Computed values

Q: What does r2SCAN meta-GGA give for corundum-type In2O3 (-4.5% [1-100] uniaxial strain, lateral dimensions fixed)?
A: The conduction-band effective mass is 0.21 m_0.
As measured, unstrained In2O3 (Ia-3) has an electron mass of 0.3 m_e (density-of-states).

Task: estimate the PET-OMAD-S (machine-learned potential) result for barium arsenide (BaAs3) (C2/m) (-1% axial strain in the [001] direction).
Answer: elastic strain energy 0.423 meV atom⁻¹ and axial stress under uniaxial loading (tensile positive) -0.499 GPa

Task: estimate the DFT-LDA result for intermetallic Fe7Co3 (P3m1).
Answer: electronic density of states near the Fermi level (within about 0.2 eV) 1.856 states/eV per atom, spin polarization P close to the Fermi level -1.13 % and largest atomic spin magnetic moment 2.035 Bohr magnetons

Task: estimate the DFT-LDA result for Al3Ga3S6TeSe2 (Cm) (biaxial ε∥ = +3%, (001) plane).
Answer: hole effective mass mh* harmonically averaged over directions 0.830 m_0

Q: What does PBEsol+SOC give for intermetallic WAg (Pm-3m)?
A: The electronic density of states near the Fermi level (within about 0.2 eV) is 1.221 states/eV per atom and the mean Fermi velocity ⟨vF⟩ is 3.443 10⁵ m/s.

Task: estimate the rVV10 result for 1T-NbTe2 (P-3m1) (-2.4% axial strain in the [11-20] direction).
Answer: atomic volume 27.8 Å^3/atom
As measured, unstrained NbTe2 (C2/m) has a volume of 26.20 Å³/atom (diffraction).

Q: What does rVV10 give for C20H14N2S6 (P21/c)?
A: The frequency of the lowest Γ-point optical mode (negative values denote imaginary frequencies) is 29.62 cm^-1.

Q: What does r2SCAN meta-GGA give for intermetallic MoAl2 (I4/mmm) (using the CoAl2 cell parameters) (remark: doubtful: differences from other cells or methods may come from unequal k-meshes, smearings or other settings)?
A: The elastic stiffness c11 is 230.1 GPa, the elastic stiffness c12 is 422.4 GPa, the elastic stiffness c13 is 266.3 GPa, the elastic stiffness c33 is 421.8 GPa and the elastic stiffness c44 is 149.8 GPa.

Task: estimate the HSE03 result for CaCuP (Amm2).
Answer: calculated E_gap 0.00 eV
In the lab, CaCuP (hexagonal, planar Cu-P sheets, P63/mmc) shows a band gap of 0.9 eV (film, optical transmission and reflection).

Q: What does TASK give for ZrSn2S4Se2 (Cm) (+0.8% axial strain in the [010] direction)?
A: The conduction-band effective mass is 0.77 m_0.

Task: estimate the HSE06 hybrid DFT result for Ba2GaNbO6 (P4/mmm) (-2.4% uniaxial strain along [100]).
Answer: frequency of the lowest Γ-point optical mode (negative values denote imaginary frequencies) -165.8 cm^-1

Task: estimate the r2SCAN meta-GGA result for barium bismuth indium sulfide (Ba2BiInS5) (Cmc21).
Answer: enthalpy of formation -1.50 eV/atom

Task: estimate the MACE-MPA-0 (machine-learned potential) result for HgVC4N4S4 (I-4) (remark: doubtful: it relaxed to a cell whose proportions differ from the given one's by over 8%).
Answer: G_Hill 6.06 GPa, VRH-averaged elastic modulus E 16.27 GPa, elastic stiffness c11 28.42 GPa, elastic stiffness c12 16.03 GPa, elastic stiffness c13 10.80 GPa and elastic stiffness c33 24.94 GPa

Q: What does r2SCAN+D3(BJ) give for tin bismuth telluride (SnBiTe3) (P-31m)?
A: The enthalpy of formation is -0.21 eV/atom.

Task: estimate the PBEsol+U result for rutile VO2 (P42/mnm) (+1.5% uniaxial strain along [110]).
Answer: electronic density of states near the Fermi level (within about 0.2 eV) 0.530 states/eV per atom, spin polarization P close to the Fermi level 100 % and largest atomic spin magnetic moment 1.200 Bohr magnetons

Task: estimate the HSE06+D3 result for CClN (I4mm) (at 1.5 gigapascals).
Answer: conduction-band effective mass 1.10 m_0